r²SCAN+rVV10 run on Sb4Te3Se3 (space group R3m) finished: bulk modulus = 33 GPa
r2SCAN meta-GGA run on Cd1 Hg2 Se1 Te2 (space group Cmc21, no. 36) finished: E_form = -0.35 eV per atom
r²SCAN+DMFT at 600 K run on AgPbF6 (space group P-1) finished: DMFT fractional weight of one magnetic ion species in the states at the poorer gap edge = 36 %
r²SCAN+rVV10 run on Li1 O9 P3 Sr1 (space group P-1, no. 2) finished: V/N = 12.2 Å^3/atom [measured: volume = 12.39 Å³/atom (296 K, diffraction)]
r²SCAN+U run on Mg1 O2 V1 (space group R-3m, no. 166) finished: highest magnetic moment on any atom = 2.18 μ_B, volume magnetization μ_0M = 0.00 T, energetic preference for ferromagnetism over the lowest-lying alternative ordering = -257 meV per magnetic atom
r2SCAN meta-GGA run on Cd2 Cu1 In1 Se4 (space group Cm, no. 8) finished: net magnetization = 0.00 μB/atom
r2SCAN meta-GGA run on As1 O2 Sc2 (space group I4/mmm, no. 139) finished: net magnetization = 0.00 μB/atom
r2SCAN meta-GGA run on (100)-oriented Au3 Bi2 In1 surface (space group Cmcm, no. 63) finished: electron work function = 4.28 eV
diffusion Monte Carlo on cohesion (with LDA's fixed nodes, against r²SCAN) run on RbOH (space group Cmc21) finished: ΔE_coh (DMC − DFT) = 0.02 eV per atom
r2SCAN meta-GGA run on (210)-oriented cubic antiperovskite Ca3SbN surface finished: surface energy = 1.10 J m-2
r2SCAN meta-GGA run on (101)-oriented Br5 In2 La1 surface (space group Pnma, no. 62) finished: surface energy = 0.12 J m-2
HSE06 hybrid DFT run on Ag2 Si1 Te4 Zn1 (space group I-4, no. 82), temperature: 300 finished: HSE06 BTE lattice thermal conductivity κ_L in the best-conducting direction at room temperature = 1.40 W/(m K), HSE06-BTE average κ_lat at room temperature with no isotope scattering = 1.41 W/(m K), four-phonon scattering rate normalized to the total rate for heat-carrying phonons at room temperature (BTE at the HSE06 level) = 21.0 %, MFP below which phonons contribute 50% of κ_lat at room temperature (HSE06, BTE) = 70.6 nm, a-axis lattice thermal conductivity at room temperature (BTE, HSE06) = 1.40 W/(m K), κ_lat along the b axis at room temperature from the phonon Boltzmann equation in HSE06 = 1.40 W/(m K)
r²SCAN+rVV10 run on Ag1 Ba1 F1 Te1 (space group P4/nmm, no. 129) finished: G-modulus = 18 GPa, E = 49 GPa
G0W0 with the Bethe-Salpeter equation (from r²SCAN) run on B1 C4 Li1 N4 (space group P-43m, no. 215) finished: lowest G₀W₀-BSE excitation energy at Q = 0 = 7.06 eV, computed electron–hole binding energy counted in the optical gap E_opt = 3.94 eV
diffusion Monte Carlo on cohesion (with LDA's fixed nodes) run on Li3 O4 Sb1 (space group P2/c, no. 13) finished: DMC cohesive energy = 4.41 eV per atom
r²SCAN+rVV10 run on Cd1 Li1 Rb1 Te2 (space group I-4m2, no. 119) finished: density = 4.81 g/cc, signed distance to the hull of all other phases (positive above) = -40 meV per atom, cohesive energy = 2.78 eV per atom
r2SCAN meta-GGA run on Ga6 Mn5 (space group C2/m, no. 12) finished: G-modulus = 48 GPa, E = 121 GPa
r2SCAN meta-GGA run on (110)-oriented Hg1 N1 Sc3 surface (space group Pm-3m, no. 221) finished: electron work function = 2.64 eV
r2SCAN meta-GGA run on O2 Rb1 Sc1 (space group P63/mmc, no. 194) finished: bulk modulus = 106 GPa
r2SCAN meta-GGA run on Gd2S3-type Sc2O3 (space group Pnma, no. 62) finished: net magnetization = 0.00 μB/atom
r2SCAN meta-GGA run on (101)-oriented Al1 Nb1 Ni1 surface (space group Imma, no. 74) finished: surface energy = 2.53 J m-2
r2SCAN meta-GGA run on B3 Ni5 (space group I4/mcm, no. 140) finished: E_form = -0.25 eV per atom
r²SCAN+rVV10 run on In2 O6 Sn1 Zn1 (space group R3, no. 146) finished: G-modulus = 71 GPa, E = 188 GPa
r²SCAN+rVV10 run on TlBi2F7 (space group Cmmm), (100) surface finished: surface energy = 0.38 J m-2
the RPA on the bulk modulus (on r²SCAN's orbitals) run on scheelite SrWO4 finished: random phase approximation (RPA) bulk modulus B = 70.1 GPa [measured: bulk modulus = 64 GPa]
r²SCAN+U run on orthorhombic GdVO3 finished: V/N = 11.5 Å^3/atom
HSE06 hybrid DFT run on Be1 Mg1 S2 (space group I-42d, no. 122) finished: computed smallest valence-to-conduction band separation at the same k-point = 4.18 eV
the RPA on the spins' coupling (on r²SCAN+U's orbitals) run on Ag1 Co1 O4 P1 (space group Pnma, no. 62) finished: RPA energy difference ΔE = E(AFM) − E(FM) = -6 meV per magnetic atom, single-anion-mediated magnetic coupling from the RPA = -1.4 meV
r2SCAN meta-GGA run on Co5 Ga1 Mn6 (space group Cmmm, no. 65) finished: V/N = 12.3 Å^3/atom
r²SCAN+rVV10 run on (11-20)-oriented palmierite-type Sr3V2O8 surface finished: surface energy = 0.95 J m-2
r2SCAN meta-GGA run on Mg8 Pd1 (space group I4/mmm, no. 139) finished: E_form = -0.14 eV per atom
r²SCAN+U run on Ba2 Co1 O4 (space group Pnma, no. 62) finished: density = 5.61 g/cc, signed distance to the hull of all other phases (positive above) = -18 meV per atom